Task: estimate the PBE+D3(BJ) result for InGa3Se3S (P3m1).
Answer: average volume per atom 24.8 Å³/atom

Task: estimate the PBE result for KCrSe2 (potassium chromium selenide) (R3m).
Answer: maximum local spin moment 3.302 Bohr magnetons

Q: What does HSE06 give for Al2BP3 (P3m1)?
A: The calculated lowest direct band-gap energy E_dir is 2.095 eV.

Task: estimate the PBE result for rhombohedral BaTiO3 (R3m) (+2% [0001] uniaxial strain).
Answer: cell parameter a 5.740 Å, cell length c 7.239 Å, crystallographic density Dx 5.625 g cm⁻³, mean nearest-neighbour (NN) spacing 2.053 Å, shortest bond length from Ba to its first coordination sphere 2.814 Å and longest Ba bond length in the first coordination shell 3.046 Å
When unstrained BaTiO3 (P4mm) is measured, the density is 6.01 g/cm³ (ceramic, sintered, made by direct writing, near full density). When unstrained BaTiO3 (R3m) is measured, a = 5.654, c = 6.954 Å (diffraction).

Q: What does LDA give for TiW2NbSi4 (titanium tungsten niobium silicide) (Pmm2) (+1% [010] uniaxial strain)?
A: The density of states within about 0.2 eV of the Fermi energy is 0.475 states/eV per atom.

Task: estimate the r2SCAN result for RuNbO4 (ruthenium niobium oxide) (Cmmm) (under +0.75% shear between [001] and [010]).
Answer: magnetization M 0.21 Bohr magnetons per atom

Task: estimate the r2SCAN result for KSn2Cl5 (potassium tin chloride) (I4/mcm) (remark: without LO-TO splitting).
Answer: highest optical phonon frequency at Γ 260 1/cm

Q: What does PBE give for Cs2CdS2O6 (R-3m) (P = 6 GPa)?
A: The calculated lowest direct band-gap energy E_dir is 3.505 eV.

Q: What does MS2 give for a 2D sheet of SnO (tin oxide)?
A: The calculated Eg is 3.16 eV.

Task: estimate the PBEsol result for SiO2 (P1) (-2.4% biaxial strain parallel to (001)).
Answer: calculated lowest direct band-gap energy E_dir 5.764 eV
In experiments on unstrained SiO2 (P42/mnm), the optical gap is 8.75 eV (single crystal, 290 K, optical absorption threshold).

Q: What does PBE give for CsSrBr3 (cesium strontium bromide) (P1) (remark: doubtful)?
A: The directionally averaged hole effective mass (harmonic mean) is 1.753 m_0.

Q: What does Stillinger-Weber (force field) give for Cd2ZnTe3 (cadmium zinc telluride) (Cm) (+1% [001] uniaxial strain)?
A: The average volume per atom is 32.1 Å³/atom.

Q: What does PBE give for the Al-Co-Cu compound Al2CoCu (P4/mmm) (+0.8% [110] uniaxial strain)?
A: The density of states within about 0.2 eV of the Fermi energy is 0.499 states/eV per atom and the mean carrier speed at the Fermi energy is 4.311 10⁵ m/s.

Task: estimate the WC result for tetragonal PbTiO3 (P4mm).
Answer: formation energy from the elements -2.57 eV atom⁻¹
Measurements on it find a formation enthalpy of -1195 kJ/mol (298 K).

Task: estimate the PBE+D4 result for ordered In0.5Ga0.5N (R-3m) (P = 16 GPa) (remark: without LO-TO splitting).
Answer: highest optical phonon frequency at Γ 630 1/cm

Task: estimate the PBE result for K3Au3Sb2 (potassium gold antimonide) (R-3m) (-0.75% [0001] uniaxial strain).
Answer: average transverse strain 0.269 %